crystal  symmetry  case  measured  functional  remark  result
AlInLi$_2$S$_4$  I$\bar{4}$  -  -  PET-MAD-S 1.6 (machine-learned potential)  -  bulk modulus 44 GPa
NbPI  P-6m2  at 1 GPa  -  rev-vdW-DF2  -  lattice constant a 3.509 Å; lattice constant c 12.59 Å; crystallographic density D$_x$ 6.202 g/cm³; mean distance to the closest neighbouring atom 2.677 Å; minimum first-shell distance around I 2.836 Å; longest I–neighbour distance in the first coordination sphere 2.836 Å
PdNa$_2$O$_6$  R$\bar{3}$  -  -  PET-OMat-S (machine-learned potential)  -  cell volume per atom 12 Å^3/atom
WSSe  P-6m2  -  WSSe (alloy, P63/mmc): optical gap = 1.77 eV (1 layer, micro-photoluminescence peak)  HSE  -  calculated direct gap E$_g$,dir 1.328 eV
CaSrHf2O6  P4/mmm  -  -  GGA-PBEsol  doubtful  E$_{form}$ -3.3 eV/atom
MgNiO2  C2/m  -  -  GGA-PBE  doubtful  directionally averaged hole effective mass (harmonic mean) 3.372 m0; Hill shear modulus 98.59 GPa; E$_{Hill}$ 247.7 GPa; max. atomic spin moment m$_s$ 1.449 μ_B
NbTaLi$_2$O$_6$  R$\bar{3}$  -1% axial strain in the [1$\bar{1}$00] direction  -  GGA-PBEsol  doubtful  CBM effective mass 0.60 m0
Ag$_3$Sb  P$\bar{6}$m2  -1% (0001) biaxial strain  -  PET-MAD-S 1.6 (machine-learned potential)  -  strain-induced change in total energy 1.468 meV atom⁻¹; half-trace of the in-plane stress tensor (compression negative) -1.209 GPa
TlCsBr$_3$  Pm$\bar{3}$m  -  -  GGA-PBE  -  crystallographic density D$_x$ 4.740 g/cm³; mean distance to the closest neighbouring atom 3.177 Å; lattice constant a 5.869 Å; mean bond length between the Br site and its 2 nearest neighbours 2.934 Å
ordered Mg$_{0.5}$Cd$_{0.5}$Cl$_2$  -  2D slab, +4% in-plane uniaxial strain perpendicular to the shortest lattice vector, other dimensions fixed  -  HSE  -  electron affinity (EA) 3.1 eV
Ga3Y2Sb5  Imm2  -  -  PET-MAD-S 1.6 (machine-learned potential)  doubtful: it relaxed to a cell whose proportions differ from the given one's by over 8%; without LO-TO splitting  highest-frequency Γ mode without LO–TO splitting 236 cm⁻¹
Ge3Si  P3m1  -0.5% uniaxial strain along [0001]  -  GGA-PBEsol  -  strain-induced change in total energy 0.324 meV atom⁻¹; uniaxial stress σ (positive in tension) -0.841 GPa